First-principles data

Formula; Space group; Case; Method; Remark; Result; measured
GaInSe2; P-3m1; Zn_Ga, under -1.2% of biaxial strain in the (0001) plane, 1 in 8; B3LYP; doubtful; "computed widest gap near the Fermi level 1.003 eV; net spin moment of the cell 0.500 μB; largest spin moment on one atom 0.071 μB"; -
Ge2As2Te5; P-3m1; neutral Te_As, 36-atom cell; GGA-PBE; -; "computed widest gap near the Fermi level 0.275 eV; computed gap between filled and empty levels 0.000 eV"; -
Zr3GeO8; I-42m; -; HSEsol; -; "computed widest gap near the Fermi level 5.664 eV; computed gap between filled and empty levels 5.664 eV"; -
HfZrO4 (hafnium zirconate); P-4m2; neutral Hf_Zr, 48-atom cell; HSE06@PBE; -; "computed widest gap near the Fermi level 6.329 eV; computed gap between filled and empty levels 6.329 eV"; -
Cd3S2Se; P3m1; I_Se (site 2 of 2), 1 in 6; GGA-PBEsol; -; "computed widest gap near the Fermi level 0.528 eV; computed gap between filled and empty levels 0.000 eV"; -
Zn2SSe; R3m; -; PBE+D4; -; "computed widest gap near the Fermi level 1.496 eV; computed gap between filled and empty levels 1.496 eV"; -
In6Te3Se2S; P3m1; Ga substituting for In (site 2 of 6), 1 in 24; r2SCAN+rVV10; -; "computed widest gap near the Fermi level 0.248 eV; computed gap between filled and empty levels 0.248 eV"; -
LaAlO3 (lanthanum aluminium oxide); Cmcm; -; HSE06@PBE; -; "computed widest gap near the Fermi level 6.124 eV; computed gap between filled and empty levels 6.124 eV"; LaAlO3 (R-3c): band gap 5.6 eV (single crystal, optical measurement)
wurtzite AlN; P63mc; neutral N-on-Al antisite, 36-atom cell; HSE06@PBE; doubtful; computed widest gap near the Fermi level 2.069 eV; undoped AlN (hexagonal, P63mc): band gap 6.0 eV
Sn2Sr3O7; Cmcm; Nb_Sn, 1 in 4; GGA-PBEsol; -; "computed widest gap near the Fermi level 2.744 eV; computed gap between filled and empty levels 0.000 eV"; -
MgLi2Si; P-43m; As_Si, 1 in 8; mBJ; -; "computed widest gap near the Fermi level 0.280 eV; computed gap between filled and empty levels 0.000 eV"; -
AlB3N2P2; Cm; -; DFT-LDA; -; "computed widest gap near the Fermi level 1.507 eV; computed gap between filled and empty levels 1.507 eV"; -
LuRbOS; R3m; -; HSE06+D3(BJ); -; "computed widest gap near the Fermi level 3.114 eV; computed gap between filled and empty levels 3.114 eV"; -
GaInO3; R32; neutral In-on-Ga antisite, 40-atom cell; HSE06@PBE; -; "computed widest gap near the Fermi level 3.274 eV; computed gap between filled and empty levels 3.274 eV"; undoped GaInO3 (β-Ga2O3 type, C2/m): band gap 3.3 eV (approximate)
ZrHf2S3Se3; P3m1; -; GGA-PBE; -; "computed widest gap near the Fermi level 0.516 eV; computed gap between filled and empty levels 0.516 eV"; -
GeSiO4; P-421m; N substituting for O (next to 2 Ge and 1 Si), 12.5% N; HSE06@PBE; doubtful; computed widest gap near the Fermi level 2.429 eV; -
Y3LaO6; P3m1; neutral V_Y (site 2 of 3), 30-atom cell; GGA-PBEsol; -; "computed widest gap near the Fermi level 3.999 eV; computed gap between filled and empty levels 0.016 eV"; -
Ti2PbBaO6; I4mm; neutral V_O (next to 1 Ti), 30-atom cell; GGA-PBEsol; -; "computed widest gap near the Fermi level 1.559 eV; computed gap between filled and empty levels 0.000 eV"; -
GaAgBeS3; P-1; neutral V_Ga, 36-atom cell; DFT-LDA; -; "computed widest gap near the Fermi level 0.976 eV; computed gap between filled and empty levels 0.000 eV"; -
ZnMg5O6; C2/m; -; HSE06@PBE; -; "computed widest gap near the Fermi level 5.496 eV; computed gap between filled and empty levels 5.496 eV"; -
HfSSe; P3m1; Cl_Se (site 1 of 4), 8.33% Cl; HSE; -; "computed widest gap near the Fermi level 0.354 eV; computed gap between filled and empty levels 0.000 eV"; -
cubic SrTiO3; Pm-3m; -; PBE+U; -; "computed widest gap near the Fermi level 2.328 eV; computed gap between filled and empty levels 2.328 eV"; band gap 3.3 eV (perovskite)
InScN2; P-3m1; neutral V_Sc (site 1 of 2), 36-atom cell; DFT-LDA; -; "computed widest gap near the Fermi level 1.107 eV; computed gap between filled and empty levels 0.000 eV"; -
GaAl3N4; Pm-3m; S_N (next to 6 Al), 1 in 16; HSE; -; "computed widest gap near the Fermi level 2.730 eV; computed gap between filled and empty levels 0.000 eV"; GaAl3N4 (alloy, P63mc): band gap 5.2 eV (film, doped, 295 K, photoluminescence)